We ran DFT-PBE on a neutral arsenic-site vacancy (site 2 of 5) in Ga4AlAs5 in Cm (30-site supercell) (remark: doubtful) and found that its net spin magnetisation per cell is 0.475 μB and its highest spin magnetic moment among all atomic sites is 0.035 μB.
When WMoO6 in P4mm (biaxially strained by -1.6% in the (001) plane) is calculated with DFT-PBEsol, the length of lattice vector a is 5.219 Å and the unit-cell parameter c is 4.034 Å.
We ran DFT-PBEsol on the (100) surface of VNbO4 in Imm2 (7.9 Å film) and found that its nearest-neighbor distance averaged over all atoms is 1.834 Å, its film thickness measured between the outermost atomic centers is 6.282 Å and its shortest interatomic distance is 1.801 Å.
We ran PBE+D3(BJ) on a two-dimensional structure of GeCrTe3 in R-3 (2-layer slab) and found that its highest spin magnetic moment among all atomic sites is 2.814 μB.
When Al2PSb in R3m is calculated with DFT-PBEsol, the length of lattice vector a is 4.101 Å and the unit-cell parameter c is 20.22 Å.
We ran DFT-r2SCAN on a neutral sulfur-site vacancy (site 5 of 6) in MgHg2Zn3S6 in Cm (vs. pure elements, 24 atoms/cell) and found that its defect formation enthalpy ΔH_f is 1.9 eV.
When ScZnInO4 in R3m is calculated with SevenNet-0 (machine-learned potential), the compression modulus is 146 GPa.
When a neutral molybdenum-site vacancy in MoRuN2 in P6_3/mmc (vs. pure elements, 32 atoms/cell) is calculated with DFT (LDA) (remark: doubtful: it includes the strain energy of another functional's geometry), the defect formation enthalpy ΔH_f is 1.9 eV.
We ran HSE06@PBE on a CdZn2S2Se(1 0 0) slab in I-4m2 (4.0 Å slab) and found that its theoretical E_gap is 3.2 eV.
When cinnabar-type HgSe in P3121 is calculated with DFT-PBEsol, the V/N is 25 A^3/atom. When HgSe (F-43m) is measured, the volume is 28.07 Å³/atom (diffraction).
When a 4H-germanium(0001) slab (film thickness: 13.4 Å, termination: H) is calculated with DFT (LDA), the theoretical E_gap is 0.4 eV.
We ran DFT-PBE on an In2GaSb3(1 0 0) slab in I-4m2 (9.2 Å slab) and found that its CBM depth below vacuum is 4.0 eV.
We ran DFT-PBEsol on B substituting for N in Zr2CN in Pmmm (under +3% of biaxial strain in the (100) plane ({110} on the underlying cubic axes), 1 in 8) and found that its substitutional energy is 2.6 eV.
When a Li5Mg(11-20) slab in P-6m2 (7.7 Å slab) is calculated with DFT-PBEsol, the E_vac − E_F is 3.1 eV.
When a neutral carbon interstitial in HfTa2Mo2C5 in C2/m (vs. pure elements, 30 atoms/cell) is calculated with r2SCAN+SOC (remark: doubtful: it includes the strain energy of another functional's geometry), the defect formation enthalpy ΔH_f is 4.4 eV.
We ran DFT-HSE06 on the (0001) surface of beta-Si3N4 in P63/m (4.4 Å film) and found that its CBM depth below vacuum is 4.1 eV. In the lab, Si3N4 (amorphous) shows an electron affinity of 2 eV.